Crystal, Symmetry, expt., Functional, Volume per atom [Å³ per atom]
AcCo₂O₆, C2/m, -, r2SCAN+U, 12.4
Rb₂Cd₂SeS₂, C2/m, -, r2SCAN+rVV10, 30.1
Zr₆IrZn, R-3, -, r2SCAN meta-GGA, 20.5
Rb₃AgCr₂O₈, P-3m1, -, r2SCAN meta-GGA, 17.0
HfMnAs₂, P-6m2, -, r2SCAN meta-GGA, 18.9
NH₄B₃H₈, Cmcm, "volume = 7.75 Å³/atom (150 K, diffraction)", r2SCAN+rVV10, 7.2
LaFe₂GeSi, I4mm, -, r2SCAN meta-GGA, 17.7
GdTaC₂, R-3m, -, r2SCAN meta-GGA, 13.4
Tl₃La₂TmS₆, C2/m, -, r2SCAN+rVV10, 27.5
K₄ZrO₄, P-1, -, r2SCAN meta-GGA, 20.4
VNiRh₂, P4/mmm, -, r2SCAN meta-GGA, 12.7
Y₄W₂Al₃C₃, C2/c, -, r2SCAN meta-GGA, 17.6
Ca₂Pt₄ZnGe₃, P-4m2, -, r2SCAN meta-GGA, 18.6
NaV₄O₁₀, P-1, -, r2SCAN+U, 13.0
Sc₄Ru₅Al, P4/mmm, -, r2SCAN meta-GGA, 15.7
MnTi₄S₈, C2/m, -, r2SCAN meta-GGA, 18.7
Mg₁₄MnBi, Amm2, -, r2SCAN meta-GGA, 22.4
HfCuSi, I4/mmm, -, r2SCAN meta-GGA, 15.1
Ca5In3, P-62m, -, r2SCAN meta-GGA, 30.2
TiCoIrAl, F-43m, -, r2SCAN meta-GGA, 13.4
Pd₈Cu₂Sb, C2/m, -, r2SCAN meta-GGA, 14.8
CeVI6, P-31m, -, r2SCAN+U+rVV10, 40.3
ScCuGa, P-62m, -, r2SCAN meta-GGA, 16.1
FeNi₆Zn₂, P-62m, -, r2SCAN meta-GGA, 11.2